First-principles data

According to BEEF-vdW, SiC (space group Cmmm) has an average volume per atom of 14.7 Å³ per atom. In the lab, SiC (R3m) shows a volume of 10.35 Å³/atom (diffraction).

At the PET-OMat-S+D3(BJ) (machine-learned potential) level, HfTi2S6 (space group R-3) (remark: without LO-TO splitting) shows a top zone-centre optical mode of 364 cm^-1.

According to DFT-PBEsol, ordered Sn₀.₅Ge₀.₅ (space group Pmna) (uniaxially strained by +1% along [010]) has a calculated energy gap of 0.00 eV.

According to DFT-HSE06, CsNaMgSe₂ (space group I4̄m2) has a calculated energy gap of 3.08 eV.